## KTP-type TlTiO5P
r2SCAN0 results
computed energy gap: 5.0 eV

## SrHI3O9 [P21/c]
DFT-PBEsol results
computed energy gap: 3.0 eV

## wurtzite ZnS [P63mc], on the r2SCAN structure
hybrid DFT (HSE06) results
computed energy gap: 3.4 eV
lab value: band gap = 3.91 eV (2H, 2 K, gap at Gamma)

## PbB4O7 [#31]
MS2 results
computed energy gap: 4.4 eV

## α-CuN3, structure relaxed at the r²SCAN level
B3LYP results
computed energy gap: 2.7 eV
lab value: band gap = 4.17 eV

## K2Ca(CO3)2 [R-3m]
DFT-PBE results
computed energy gap: 4.3 eV

## marcasite-type RuSb2 [#58], structure relaxed at the r²SCAN level
LC-ωPBE results
computed energy gap: 4.6 eV
lab value: band gap = 0.33 eV (electrical transport)

## monoclinic VAg3O4
DFT-PBE results
computed energy gap: 1.0 eV

## tetragonal BiOCl [#129], at the r2SCAN+rVV10 geometry
r2SCAN0 results
computed energy gap: 4.6 eV
lab value: optical gap = 3.36 eV (at an unstated temperature, by diffuse reflectance, on a powder of 21 nm crystallites)

## Ti2Na2As2O [#139]
r2SCAN+D3 results
computed energy gap: 0.2 eV

## defect chalcopyrite In2ZnTe4, at the r2SCAN+rVV10 geometry
LAK results
computed energy gap: 1.6 eV
lab value: band gap = 1.4 eV (roughly, a direct gap, at an unstated temperature, by optical absorption)

## VCuLiO4 [#74]
revPBE+D3 results
computed energy gap: 0.5 eV
lab value: optical gap = 2.15 eV (single crystal, along b, ellipsometry on cooling)

## CdSb [#61]
r2SCAN, corrected for spin-orbit coupling results
computed energy gap: 0.3 eV
lab value: band gap = 0.46 eV (298 K)

## monoclinic LiBO2
HSE06+D3 results
computed energy gap: 7.7 eV
lab value: optical gap = 7.56 eV (vacuum-UV transmission cutoff)

## B20 MnSi, structure relaxed at the r²SCAN level
r2SCAN+DMFT at 600 K with a fixed double counting, paramagnetic results
computed energy gap: 0.0 eV
lab value: band gap = 0 eV (a metal, no gap)

## Tl3TaS4 [I-43m]
optB86b-vdW results
computed energy gap: 2.5 eV
lab value: optical gap = 2.6 eV (optical transmittance edge)

## monoclinic GaTlSe2, at the r2SCAN+rVV10 geometry
HISS results
computed energy gap: 2.0 eV
lab value: band gap = 1.95 eV (monoclinic, indirect)

## rutile MgF2 [P42/mnm]
r2SCANh results
computed energy gap: 9.2 eV
lab value: band gap = 12.4 eV (reflectance)

## PbFe12O19 [P63/mmc]
r2SCAN0 results
computed energy gap: 4.2 eV
lab value: band gap = 2.3 eV

## hessite (Ag2Te)
r2SCAN0 results
computed energy gap: 0.9 eV
lab value: band gap = 0.06 eV

## M'-type TaYO4, structure relaxed at the r²SCAN level
G0W0@HSE06 results
computed energy gap: 6.7 eV
lab value: band gap = 5.1 eV (powder, absorption edge and luminescence excitation)

## ZnAl2O4 spinel [Fd-3m]
hybrid DFT (HSE06) results
computed energy gap: 6.0 eV

## Hf2La2O7 pyrochlore
PBE0 results
computed energy gap: 6.7 eV
lab value: Hf2La2O7 (Fd-3m): band gap = 5.6 eV (film, photoconductivity)

## NaInTe2 [I4/mcm]
hybrid DFT (HSE06) results
computed energy gap: 1.4 eV